DFT results

compound & symmetry & functional & Reuss-averaged bulk modulus at 300 K (PBEsol) [GPa] & expt. \\
\hline
filled skutterudite CaOs$_4$Sb$_{12}$ & Im$\bar{3}$ & PBEsol, Reuss's bound at 300 K & 103.2 & - \\
hexagonal TiB$_2$ & - & PBEsol, Reuss's bound at 300 K & 254 & bulk modulus = 244 GPa \\
orthorhombic B1 C5 La1 & Amm2 & PBEsol, Reuss's bound at 300 K & 135.9 & - \\
Sc3SnB & Pm-3m & PBEsol, Reuss's bound at 300 K & 85.8 & - \\
hexagonal Ba3 O1 Sn1 & P6$_3$/m & PBEsol, Reuss's bound at 300 K & 27.3 & - \\
orthorhombic Lu1 O4 P1 & Cmcm & PBEsol, Reuss's bound at 300 K & 121 & Lu1 O4 P1 (I41/amd): bulk modulus = 169.3 GPa (Hill average of elastic constants measured by Brillouin scattering) \\
AlB2-type HfB2 & P6/mmm & PBEsol, Reuss's bound at 300 K & 253 & bulk modulus = 282 GPa (powder, radial X-ray diffraction under pressure) \\
orthorhombic N3 Nd2 Th1 & Immm & PBEsol, Reuss's bound at 300 K & 157.4 & - \\
tetragonal Li1 Si1 & I4$_1$/a & PBEsol, Reuss's bound at 300 K & 50.6 & - \\
orthorhombic C2 Zr3 & Fddd & PBEsol, Reuss's bound at 300 K & 160.8 & - \\
Li2TiWO6 & R3 & PBEsol, Reuss's bound at 300 K & 109 & - \\
Mg2Rh & I4/mmm & PBEsol, Reuss's bound at 300 K & 54 & - \\
Ti4As3 & I-43d & PBEsol, Reuss's bound at 300 K & 139.1 & - \\
hexagonal Al1 Ni1 Tb1 & P$\bar{6}$2m & PBEsol, Reuss's bound at 300 K & 95.3 & - \\
trigonal C3 Mo2 Sn1 Ti2 & P3m1 & PBEsol, Reuss's bound at 300 K & 218 & - \\
rhombohedral Be2 C7 Mo6 & R$\bar{3}$m & PBEsol, Reuss's bound at 300 K & 330.6 & - \\
monoclinic B2 C4 La1 & C2/c & PBEsol, Reuss's bound at 300 K & 140.9 & - \\
tetragonal B2 C2 La1 & P4/mbm & PBEsol, Reuss's bound at 300 K & 152.6 & - \\
L12 ScAl3 & Pm-3m & PBEsol, Reuss's bound at 300 K & 87 & bulk modulus = 99 GPa (L1_2, 298 K) \\
Zr5Ge3C & P63/mcm & PBEsol, Reuss's bound at 300 K & 140.5 & - \\
Tm2AgIn & P4/mmm & PBEsol, Reuss's bound at 300 K & 71 & - \\
rhombohedral Li4 Mg1 P2 & R3m & PBEsol, Reuss's bound at 300 K & 44.4 & - \\
rock-salt ScP & - & PBEsol, Reuss's bound at 300 K & 100 & - \\
tetragonal Al1 Pm1 Si1 & I4$_1$md & PBEsol, Reuss's bound at 300 K & 87 & - \\
HoHg & Pm-3m & PBEsol, Reuss's bound at 300 K & 73 & - \\
YbAs & Fm-3m & PBEsol, Reuss's bound at 300 K & 61.6 & bulk modulus = 85 GPa (295 K, synchrotron powder X-ray diffraction under pressure) \\
Zr3O & R-3c & PBEsol, Reuss's bound at 300 K & 139 & - \\
CrB-type HfAl & Cmcm & PBEsol, Reuss's bound at 300 K & 118.6 & - \\
antiperovskite Ni$_3$CdN & - & PBEsol, Reuss's bound at 300 K & 200 & - \\
Ti3B4 & Immm & PBEsol, Reuss's bound at 300 K & 227 & - \\
hexagonal B4 Li1 Nb1 & P6/mmm & PBEsol, Reuss's bound at 300 K & 125 & - \\
tetragonal Al4 P5 Si7 & P$\bar{4}$m2 & PBEsol, Reuss's bound at 300 K & 86.9 & - \\